DFT results

PNO2Br6 in C2/m / rev-vdW-DF2 / volume 24.6 Å³/atom
K2CsAsO4 in I-42m, tetragonal / DFT (r2SCAN) / volume 20.2 Å³/atom
InPt6Sb in P4/mmm, tetragonal, on the lattice of Ni6InSb / HSE12s / calculated band gap 0.00 eV
ZnNiCo2Mg4 in R-3m, rhombohedral / DFT (PBEsol) / lowest optical phonon at the zone centre (negative if imaginary) 99.57 cm⁻¹
LaSF in P4/nmm, +1% biaxial strain in the (001) plane / DFT (LDA) / volume 18.3 Å³/atom [experiment: unstrained LaSF (P4/nmm): volume = 19.09 Å³/atom (diffraction)]
Sn2CdMgSb4 in I-4, tetragonal / DFT (r2SCAN) / hole mass (harmonic mean over directions) 0.073 m_e
MgAg2SnS4 in I222 / DFT (r2SCAN) / volume 23.2 Å³/atom
AlGaNAs in Pmm2, Pmm2 order with 67% unlike pairs / PET-OMAD-S (machine-learned potential) / volume 16.1 Å³/atom
Ir3FeHf2 in Cmmm, orthorhombic / DFT (r2SCAN) / formation energy -0.78 eV/atom
Cu2CdSrAs2 in P-3m1, trigonal / DFT (PBEsol) / formation energy -0.40 eV/atom
Sc2Sr2BaO6 in I4/mmm, tetragonal / hybrid DFT (HSE06) / lattice constant a 4.092 Å / lattice constant c 20.66 Å / density 4.787 g/cm³ / mean distance to the nearest neighbour 2.145 Å
LiICl2 in P63/mmc / hybrid DFT (HSE06) / calculated smallest direct gap 2.101 eV / hole mass (harmonic mean over directions) 0.958 m_e